[HSE] Cu4 Hf3 O8 (R-3m, #166): computed minimum direct band gap = 3.23 eV
[GGA-PBE] CrVO3 (R-3): shear modulus μ = 65 GPa, modulus of elasticity = 177 GPa
[r²SCAN] TlBiO3 (R-3): volume = 19.3 A^3/atom
[r²SCAN] Ac2 Mg1 O6 Si1 (Fm-3m, #225): volume = 11.7 A^3/atom
[r²SCAN+rVV10] Ir1 S1 Sn1 (P2_1/c, #14): density = 10.16 g cm⁻³, ΔE vs. competing phases = -29 meV per atom, cohesive energy (E_coh) = 5.25 eV per atom
[r²SCAN+U] MnPdF6 (P-31c): computed minimum direct band gap = 0.93 eV
[r²SCAN] Al1 Ba1 Na1 Te3 (Cmcm, #63), treated as non-magnetic: E_form = -1.24 eV per atom
[G0W0 with the Bethe-Salpeter equation (from r²SCAN)] beta-Li3PO4: lowest direct exciton energy (G0W0+BSE) = 8.73 eV, computed exciton binding energy E_b accounted for in the optical band gap = 1.29 eV
[r²SCAN] Al5 Au3 La2 (Ibam, #72): volume = 20.8 A^3/atom
[r²SCAN] Bi2 Ca4 O1 (I4/mmm, #139): r2SCAN high-frequency relative permittivity = 8.69
[r²SCAN] alpha-NaAlO2 (R-3m, #166) (remark: without LO-TO splitting): top zone-centre optical mode = 682 cm-1
[r²SCAN+U+rVV10] MoSbCl8 (P2): E_form = -0.95 eV per atom
[r²SCAN+rVV10] B2O3 (C2/c): magnetic moment per atom = 0.00 μ_B/atom
[r²SCAN+U] MnB2O4 (I-4): density = 3.82 g cm⁻³, ΔE vs. competing phases = 43 meV per atom
[r²SCAN] Fe3 Ga1 Ir4 (P-3m1, #164) (remark: the magnetic order is undecided): magnetic moment per atom = 0.20 μ_B/atom
[r²SCAN+U] O1 U1 (R-3m, #166): density = 13.55 g cm⁻³, D(E_F) = 0.34 per eV per atom; vs experiment: O1 U1 (NaCl type, Fm-3m): density = 14.1 g/cm³ (X-ray)
[r²SCAN+rVV10] Hf1 Te5 (Cmcm, #63): density = 6.72 g cm⁻³, ΔE vs. competing phases = -13 meV per atom, cohesive energy (E_coh) = 3.70 eV per atom, D(E_F) = 0.03 per eV per atom; vs experiment: density = 6.858 g/cm³ (X-ray lattice constants)
[r²SCAN+rVV10] La1 P4 Y3 (C2/m, #12): volume = 24.0 A^3/atom
[GGA-PBE] Bi2 Pd1 (I4/mmm, #139): magnetic moment per atom = 0.00 μ_B/atom
[r²SCAN+U] Ca1 Cr1 O4 Y1 (Pc, #7): magnetic moment per atom = 0.00 μ_B/atom
[r²SCAN+rVV10] GeSiH2Cl6 (P3): E_form = -0.99 eV per atom
[HSE] O5 Sc2 Tc1 (C2/m, #12): magnetic moment per atom = 0.00 μ_B/atom
[r²SCAN] Ba2 Pt3 Zn14 (R3m, #160), treated as non-magnetic: volume = 17.1 A^3/atom
[r²SCAN] K1 S3 Ta1 (Pnma, #62): volume = 27.8 A^3/atom
[r²SCAN] Ga1 Pd2 Pt1 (P4/mbm, #127): magnetic moment per atom = 0.00 μ_B/atom
[r²SCAN+U] O12 Sr3 Ta2 V2 (P4/mmm, #123): density = 6.43 g cm⁻³, ΔE vs. competing phases = 39 meV per atom, D(E_F) = 0.14 per eV per atom
[HSE] Au1 Cs1 O1 (Cmcm, #63): computed minimum direct band gap = 2.83 eV
[r²SCAN] Au3 Ho1 (Pmmn, #59): density = 16.12 g cm⁻³, ΔE vs. competing phases = -23 meV per atom, D(E_F) = 0.31 per eV per atom
[r²SCAN] As3 Ce1 Y2 (P-3m1, #164): E_form = -1.79 eV per atom
[r²SCAN+D4] Sb2OS2 (Pnma): volume = 23.4 A^3/atom; vs experiment: Sb2OS2 (P-1): volume = 22.01 Å³/atom (diffraction)
[r²SCAN] Mg1 Nb5 Zr3 (I4mm, #107): shear modulus μ = 18 GPa, modulus of elasticity = 50 GPa
[HSE] Fe1 Mo1 O6 Sm2 (P2_1/c, #14): volume = 12.1 A^3/atom